DFT results

Y4Ag3Ga (R-3m, No. 166)
functional: r²SCAN
shear modulus G: 29 GPa
tensile modulus: 76 GPa

BaAg2SnS4 (P3121), (0001) surface
functional: r²SCAN
remark: may be polar
γ_surf: 0.75 J/m2

Ni2CrS4 (Imma), (011) surface
functional: r²SCAN
workfunction: 5.73 eV

LiCaSnN (I4mm, No. 107)
functional: r2SCAN+rVV10
volumetric mass density: 4.33 g/cc
signed distance to the hull of all other phases (positive above): -4 meV/atom
cohesive energy (E_coh): 3.74 eV atom⁻¹
DOS(EF): 0.22 per eV per atom

MoI2 (Cmce, No. 64)
functional: r2SCAN+rVV10
cell volume per atom: 35.1 Å3/atom
experiment: volume 34.64 Å³/atom (diffraction)

Gd4SiTe3 (I4/mmm, No. 139)
functional: r²SCAN
shear modulus G: 37 GPa
tensile modulus: 92 GPa

BaTh(PO4)2 (C2/c, No. 15)
functional: HSE
computed band gap: 7.50 eV

cobalt blue (CoAl2O4)
functional: r²SCAN
volumetric mass density: 4.43 g/cc
signed distance to the hull of all other phases (positive above): -12 meV/atom
cohesive energy (E_coh): 6.04 eV atom⁻¹
experiment: density 4370 kg/m³ (291 K)

Y2Ga7 (P-3m1)
functional: r²SCAN
volumetric mass density: 6.51 g/cc
signed distance to the hull of all other phases (positive above): 32 meV/atom
cohesive energy (E_coh): 3.62 eV atom⁻¹
DOS(EF): 0.29 per eV per atom

Sc2Nb3Ge3 (Amm2, No. 38)
functional: r²SCAN
compression modulus: 140 GPa

Sc11Ga20RuO48 (F222)
functional: r²SCAN
cell volume per atom: 10.7 Å3/atom

SrCaSi (Pnma)
functional: G0W0 from r2SCAN
computed difference between the direct and fundamental G0W0 band gaps without excitonic effects: 0.02 eV

La2MgVO6 (R-3, No. 148)
functional: r²SCAN
cell volume per atom: 11.9 Å3/atom

Sc2Ir5SiB2 (P4/mbm)
functional: r²SCAN
net magnetic moment μ: 0.00 μB per atom

La3Ni6Al2 (Im-3m, No. 229)
functional: r²SCAN
largest atomic magnetic moment: 0.08 Bohr magnetons
magnetization: 0.09 T
absolute value of the spin polarization at EF: 33 %
E(lowest non-FM order) − E(FM): 5 meV per magnetic atom

Zr3Mn4Si4 (Immm, No. 71)
functional: r²SCAN
compression modulus: 124 GPa

thortveitite-type In2Ge2O7 (C2/m)
functional: HSE
net magnetic moment μ: 0.00 μB per atom

Zr4NiZn (I422), (112) surface, no spin
functional: r²SCAN
workfunction: 3.69 eV

beta-BiTaO4
functional: HSE
computed band gap: 4.15 eV
experiment: band gap 3.06 eV (powder, UV-vis diffuse reflectance)

Mg5O(OH)8 (P-3m1, No. 164)
functional: HSE
computed band gap: 5.83 eV

SnSiO3 (P2/c, No. 13), chlorine-for-oxygen substitution (ClO)
functional: the study of a defect in HSE06 (with r2SCAN's lattice and size correction)
HSE06 donor ionization energy: 0.75 eV
HSE06 defect acceptor level above the VBM: 2.74 eV
deepest defect level from the nearest band edge (HSE06): 0.75 eV

Tc2Ge(112) slab (I4/mmm, No. 139)
functional: r²SCAN
γ_surf: 1.80 J/m2

Na2BeB2O5 (C2/c)
functional: HSE
computed band gap: 6.95 eV

SbAs3Te6 (Cm, No. 8)
functional: HSE
computed min. direct gap: 0.74 eV
computed band gap including spin-orbit coupling: 0.53 eV